How well do first-principles methods describe helvine (Be3Mn4Si3O12S)?

### Volume
| source | value | notes |
|---|---|---|
| AM05 | 12.18 Å³/atom | calculated |
| BEEF-vdW | 12.66 Å³/atom | calculated |
| PBE+U | 12.82 Å³/atom | calculated |
| DFT (PBEsol) | 12.06 Å³/atom | calculated |
| revPBE | 12.77 Å³/atom | calculated |
| B3LYP | 12.55 Å³/atom | calculated |
| HSE06 hybrid DFT | 12.35 Å³/atom | calculated |
| DFT-LDA | 11.62 Å³/atom | calculated |
| SCAN | 12.15 Å³/atom | calculated |
| DFT (PBE) | 12.46 Å³/atom | calculated |
| r2SCAN meta-GGA | 12.24 Å³/atom | calculated |
| PBE0 | 12.34 Å³/atom | calculated |
| vdW-DF-cx | 12.22 Å³/atom | calculated |
| optB86b-vdW | 12.26 Å³/atom | calculated |
| experiment | 12.14 Å³/atom | diffraction |